Calculated properties

LiSbTe2 (C2/m) was studied in MACE-MPA-0 (machine-learned potential), where its volume equals 29 Å³/atom.

tetragonal RbAgCuBr$_{4}$ (P4$_{2}$/mmc, tetragonal) (-2% equibiaxial strain in (100)) was studied in PET-OMat-S (machine-learned potential), where its volume equals 36 Å³/atom.

In experiments on ZnAl2O4 (Fd-3m), the volume is 9.46 Å³/atom (diffraction). Within GGA-PBE, ZnAl2O4 spinel (Fd-3m) is found to have a volume of 10 Å³/atom.

Within PBEsol+D3(BJ), rhombohedral BeMg$_{3}$Hg$_{3}$Te$_{7}$ (R3m, rhombohedral) is found to have a volume of 32 Å³/atom.

hexagonal ZrHfInC (P$\bar{6}$m2, hexagonal) was studied in PET-OMat-S (machine-learned potential), where its volume equals 18 Å³/atom.

Within GGA-PBE, tetragonal BaSrTi$_{2}$O$_{6}$ (P4/mmm, tetragonal) (P = 1.5 GPa) is found to have a volume of 13 Å³/atom.

rhombohedral Pb$_{4}$Sn$_{3}$Se$_{7}$ (R$\bar{3}$m, rhombohedral) (ordered, space group R$\bar{3}$m, 29% unlike pairs) was studied in LDA, where its volume equals 27 Å³/atom.

monoclinic Pb$_{3}$ZrTi$_{2}$O$_{9}$ (Pm, monoclinic) (-0.8% equibiaxial strain in (010)) was studied in GGA-PBE, where its volume equals 14 Å³/atom.